| Crystal | Symmetry | System | Functional | Remark | Result | measured |
|---|---|---|---|---|---|---|
| intermetallic CdLaSn | P63/mmc, no. 194 | - | SevenNet-0 (machine-learned potential) | - | lowest Γ-point phonon frequency excluding acoustic modes (imaginary reported as negative) -50.39 cm^-1 | - |
| gallium aluminum nitride (GaAl2N3) | P3m1, no. 156 | under uniaxial strain of -3% in the [0001] direction | r2SCAN | - | average volume per atom 10.5 Å3/atom | - |
| AgBTeSe | I212121, no. 24 | - | PBEsol | doubtful | harmonic average of the effective mass of holes over crystal directions 0.602 m₀ | - |
| CuGaGe2O6 | R3, no. 146 | using the CuGaSn2O6 cell parameters | r2SCAN | without LO-TO splitting | ω_max(Γ) 587 cm^-1 | - |
| wurtzite InN | P63mc | - | LDA | - | average volume per atom 14.9 Å3/atom | volume 15.39 Å³/atom (diffraction) |
| molybdenum ruthenium aluminum nitride (Mo4RuAlN2) | P-6m2, no. 187 | - | PET-MAD-S 1.6 (machine-learned potential) | - | G_Hill 97.76 GPa; isotropic Young's modulus in the Voigt–Reuss–Hill (VRH) scheme 257.4 GPa; elastic stiffness c11 374.0 GPa; elastic stiffness c12 144.1 GPa; elastic stiffness c13 150.4 GPa; elastic stiffness c33 477.8 GPa | - |
| barium gallium niobium oxide (Ba2GaNbO6) | Fm-3m, no. 225 | -1.5% equibiaxial strain in (111) | CHGNet 0.3.0 (machine-learned potential) | - | average volume per atom 13.4 Å3/atom | - |
| lead zirconium tantalum oxide (Pb2ZrTaO6) | R3m, no. 160 | - | SevenNet-0 (machine-learned potential) | without LO-TO splitting | ω_max(Γ) 745 cm^-1 | - |
| magnesium calcium sulfide (MgCa2S3) | Immm, no. 71 | - | PET-OMAD-S (machine-learned potential) | without LO-TO splitting | ω_max(Γ) 277 cm^-1 | - |
| Sn3S2Se4 | P3m1, no. 156 | under uniaxial strain of -0.5% in the [0001] direction | rVV10 | - | total energy per atom referenced to zero strain 0.056 meV atom⁻¹; uniaxial tensile stress (negative in compression) -0.140 GPa | - |
| KNaSnF6 | P312 | - | HSE06 | - | average volume per atom 17.9 Å3/atom | KNaSnF6 (Pna21): volume 15.98 Å³/atom (diffraction) |
| potassium zinc lead oxide (K2ZnPbO4) | P2/m, no. 10 | - | GW (G0W0@r2SCAN) | - | computed band gap 2.65 eV | - |
| Cs2SnTeO6 | R3, no. 146 | - | r2SCAN | - | formation enthalpy -1.60 eV/atom | - |
| barium indium oxide (Ba2InO4) | I4/mmm, no. 139 | - | AM05 | - | formation enthalpy -2.20 eV/atom | - |
| intermetallic Ti3Pt2Ga | P4/mmm, no. 123 | - | r2SCAN+SOC | - | average volume per atom 15.3 Å3/atom | - |
| rubidium indium sulfide (RbInS2) | I-4m2, no. 119 | - | r2SCAN | - | average volume per atom 27.6 Å3/atom | RbInS2 (C2/c): volume 29.33 Å³/atom (diffraction) |
| Cs6OSe2 | P-3m1 | on the lattice of Cs6OPo2 | r2SCAN+D3(BJ) | without LO-TO splitting | ω_max(Γ) 215 cm^-1 | - |
| intermetallic ZrGaAl2 | I4/mmm, no. 139 | - | r2SCAN-L | - | DOS near E_F (about ±0.2 eV) 0.311 states/eV per atom; Fermi-surface average of v_F 6.683 10⁵ m/s | - |
| potassium aluminum sulfide (KAlS2) | R-3m, no. 166 | - | PET-OMAD-S (machine-learned potential) | - | elastic stiffness c44 32.92 GPa; polycrystalline Poisson's ratio ν (Hill average) 0.234; polycrystalline P-wave velocity 6.177 km s⁻¹; transverse sound velocity v_t of the polycrystalline aggregate 3.642 km s⁻¹; Debye temperature from elastic wave velocities 442.0 K | - |
| intermetallic V5Fe | Cmmm, no. 65 | - | SCAN+rVV10 | - | computed band gap 0.00 eV | - |
| Zn2Cu | P4/nmm | -1.2% biaxial strain in the (001) plane | HISS | - | computed band gap 0.00 eV | - |
| Ca2HfZrSb3P | Pm | - | PET-MAD-S 1.6 (machine-learned potential) | - | bulk elastic modulus 62 GPa | - |
| intermetallic Zr7NbPd2 | Amm2, no. 38 | - | PBEsol | - | mean Zr–neighbor distance (14 nearest neighbors) 3.163 Å | - |
| radium strontium bromide (RaSrBr4) | R-3m, no. 166 | - | PBEsol | - | lowest Γ-point phonon frequency excluding acoustic modes (imaginary reported as negative) 42.51 cm^-1; ε_∞ (isotropic average) 3.388; directionally averaged long-wavelength refractive index 1.841; birefringence Δn (n_e − n_o) 0.000 | - |